Simulation summary

compound, symmetry, case, method, average volume per atom [Å3/atom], lab value
wurtz-stannite MgCu₂SiS₄, -, under biaxial strain of +0.5% in the (001) plane, r2SCAN, 18.8, "unstrained MgCu2SiS4 (Pmn21): volume = 18.83 Å³/atom (293 K, diffraction)"
ordered Si₀.₅Sn₀.₂₅Ge₀.₂₅, Cc, -, r2SCAN, 24.0, -
MoPt, Pmma, under biaxial strain of -1.6% in the (010) plane, PBEsol, 14.6, -
ordered Ga₀.₂₅Al₀.₇₅N, Amm2, +2% strain applied along the [100] axis, r2SCAN, 10.8, -
Na₂CuTaS₄, I4̄2m, -, HSEsol, 23.6, -
ordered Zr₀.₂₅Ti₀.₇₅S₂, R3̄m, -, HSE06, 20.7, -
Na2SrSnBr6, R3, -, HSE06, 33.9, -
Ba2Te2SeS, P1, +2.4% biaxial strain in the (001) plane, vdW-DF, 40.4, -